First-principles data

At the DFT-PBE level, spinel CoRh2O4 shows a largest on-site spin moment of 2.530 μ_B. Experimentally, CoRh2O4 (Fd-3m) has an ordered moment of 3.11 μB (for Co, at 4 K, by neutron diffraction, on a powder).
At the DFT-r2SCAN level, Na2CaCoF7 [Ima2] shows a largest on-site spin moment of 3.250 μ_B.
At the DFT-PBEsol level, La2FeAlO6 [P4/mmm] (8 GPa) (remark: doubtful) shows a largest on-site spin moment of 2.094 μ_B.
According to DFT-PBEsol, a freestanding sheet of CoBr2 has a largest on-site spin moment of 2.362 μ_B.
At the DFT-PBE level, Co2HfWO8 [Amm2] (remark: not the ground state) shows a largest on-site spin moment of 2.660 μ_B.
At the DFT-r2SCAN level, rutile FeF2 (+2% (001) biaxial strain, out-of-plane dimension fixed) shows a largest on-site spin moment of 3.691 μ_B, an elastic strain energy of 5.396 meV per atom and an avg. in-plane stress (+ = tension) of 4.226 GPa. Experiment gives unstrained FeF2 (rutile, P42/mnm) an ordered moment of 3.93 μB (single crystal, for Fe, high-energy nonresonant magnetic x-ray diffraction).
According to DFT-r2SCAN, FeCo2As2O9 [I4cm] has a largest on-site spin moment of 3.360 μ_B.
According to DFT-PBE, a freestanding sheet of ordered CrI0.5Br2.5 (in-plane εxx = εyy = +1%) has a largest on-site spin moment of 2.913 μ_B.
According to DFT-PBEsol, juangodoyite (Na2CuC2O6) [P21/c] has a largest on-site spin moment of 0.573 μ_B.
At the PBE+U level, Ba5EuGe6Si2 [Cmmm] shows a largest on-site spin moment of 6.750 μ_B.
According to DFT-r2SCAN, Li2NiFeF7 [Imma] has a largest on-site spin moment of 4.270 μ_B.
At the DFT-HSE06 level, LiLaRu2O6 [P4/mmm] (20 GPa) (remark: doubtful) shows a largest on-site spin moment of 1.378 μ_B.
At the TPSS level, PrBiSe2Cl2 [P4mm] shows a largest on-site spin moment of 1.908 μ_B.
According to DFT-PBEsol, a freestanding sheet of NiO8Cl2 (in-plane εxx = εyy = +1%) has a largest on-site spin moment of 1.606 μ_B, an elastic strain energy of 0.072 meV per atom and a mean in-plane stress (σxx + σyy)/2 (negative in compression) of 0.492 N/m.
According to PBE+U, Gd3Zn4Ge4 [Immm] has a largest on-site spin moment of 6.970 μ_B.
According to DFT-r2SCAN, MnSnO3 [R3c] (at 2.5 GPa) has a largest on-site spin moment of 4.513 μ_B.